DFT results

trigonal magnesium germanium nitride (MgGeN2) in P3m1 was studied in revPBE+D3(BJ), where its calculated bandgap energy equals 0.2 eV. In the lab, MgGeN2 (Pna21) shows a band gap of 4.28 eV (film, optical transmittance).
Within HSE06@PBE, the (11-20) surface of Al2CO in P-6m2 (5.2 Å film) is found to have a calculated bandgap energy of 2.7 eV.
cubic zirconium oxysulfide (ZrOS) in P213 was studied in HSE06, where its calculated bandgap energy equals 3.6 eV.
The (001) surface of tetragonal zinc sulfide (ZnS) in P42/mnm (film thickness 15.2 Å) was studied in PBE, where its calculated bandgap energy equals 2.4 eV. Measurements on bulk ZnS (zincblende, F-43m) find a band gap of 3.54 eV (300 K, direct).
The (001) surface of cubic magnesium oxide (MgO) in Pm-3n (film thickness 9.4 Å) was studied in HSE06@PBE, where its calculated bandgap energy equals 2.1 eV. Experiment gives bulk MgO (Fm-3m) a band gap of 7.77 eV (reflectance).
tetragonal ordered LiTa0.5Nb0.5O3 in I4mm was studied in r2SCAN, where its calculated bandgap energy equals 2.4 eV.
monoclinic GaIn2N3 in Cm was studied in r²SCAN+D3(BJ)-ATM, where its calculated bandgap energy equals 0.5 eV.
The (001) surface of orthorhombic AuCuSn2 in Pnnm (film thickness 6.4 Å) was studied in PBEsol, where its calculated bandgap energy equals 0.0 eV.
Within PBE, a nanosheet of zirconium diselenide (ZrSe2) is found to have a calculated bandgap energy of 0.4 eV.
rhombohedral ordered YAl0.5Ga0.5O3 in R-3 was studied in HSE06@PBE, where its calculated bandgap energy equals 6.9 eV.
The (010) surface of Al3InN4 in Cm (8.0 Å film) was studied in WC, where its calculated bandgap energy equals 1.6 eV.
Within LDA, the (11-20) surface of trigonal ordered Sn0.25Si0.25Ge0.5 in P3m1 (8.2-Å-thick slab passivated with hydrogen) is found to have a calculated bandgap energy of 1.2 eV.
Within HSE06@PBE, the (100) surface of SnSiO4 in P21 (9.3 Å film) is found to have a calculated bandgap energy of 4.3 eV.
Within HSE06, ZnO in F-43m is found to have a calculated bandgap energy of 2.3 eV. When it is measured, the band gap is 3.27 eV (zinc blende).
Within HSE06+D3(BJ), orthorhombic GeO4Ti in Cmmm is found to have a calculated bandgap energy of 2.9 eV.
A nanosheet of 4H-tin disulfide (2 monolayers) was studied in HSE06@PBE, where its calculated bandgap energy equals 2.2 eV. Experimentally, bulk SnS2 (4-layer polytype, P63mc) has a band gap of 2.22 eV (optical absorption).
Within HSE06@PBE, monoclinic BaClP in Cc is found to have a calculated bandgap energy of 1.6 eV.
Within r2SCAN, the (010) surface of orthorhombic zinc orthostannate (Zn2SnO4) in Pbam (film thickness 9.7 Å) is found to have a calculated bandgap energy of 2.1 eV.
Within WC, monoclinic tungsten diarsenide (WAs2) in C2/m is found to have a calculated bandgap energy of 0.0 eV.
Within r²SCANh, the (11-20) surface of rhombohedral zinc germanium nitride (ZnGeN2) in R3m (film thickness 6.4 Å) is found to have a calculated bandgap energy of 1.6 eV. When bulk ZnGeN2 (beta-NaFeO2-type orthorhombic, Pna21) is measured, the band gap is 3.4 eV (powder, UV-vis diffuse reflectance).
The (110) surface of zinc-blende Si0.5Ge0.5 (5.9-Å-thick slab passivated with hydrogen) was studied in LDA, where its calculated bandgap energy equals 1.4 eV. Experiment gives Si0.5Ge0.5 (alloy, amorphous) an optical gap of 1.43 eV (film, hydrogenated a-Si,Ge:H, about 50 at.% Ge, magnetron sputtered, Tauc plot).
Within PBE, orthorhombic ordered Ga0.5Al0.5As in Pmn21 is found to have a calculated bandgap energy of 1.2 eV.
Within HSE06, Ge2BiSb3Te8 in Cm is found to have a calculated bandgap energy of 0.3 eV.
Within PBEsol, rhombohedral CuNa5Sb2 in R-3m is found to have a calculated bandgap energy of 0.4 eV.
The (110) surface of CsCl-type AgLi in Pm-3m (film thickness 13.5 Å) was studied in rSCAN, where its calculated bandgap energy equals 0.0 eV.
Within HSE06@PBE, orthorhombic ordered Mg1.5Cd0.5H3F in Amm2 is found to have a calculated bandgap energy of 3.9 eV.
Within HSE06@PBE, rhombohedral ordered Sn0.5Ge0.5Se0.5Te0.5 in R3m is found to have a calculated bandgap energy of 0.3 eV.
Within PBE+D3, a nanosheet of tin monoxide (SnO) is found to have a calculated bandgap energy of 3.1 eV.
Within RPBE, triclinic ordered In0.25Ga0.25Al1.5BAs3 in P1 is found to have a calculated bandgap energy of 0.5 eV.
The (110) surface of Heusler MnNi2Sb in Fm-3m (film thickness 4.2 Å) was studied in r²SCAN+rVV10, where its calculated bandgap energy equals 0.0 eV.
The (100) surface of tetragonal AsOYZn in P4/nmm (film thickness 7.9 Å) was studied in LDA, where its calculated bandgap energy equals 0.9 eV. When bulk AsOYZn (P4/nmm) is measured, the band gap is 1.9 eV (optical).
Within HSE06, 2H-BaMnO3 in P63/mmc is found to have a calculated bandgap energy of 2.8 eV.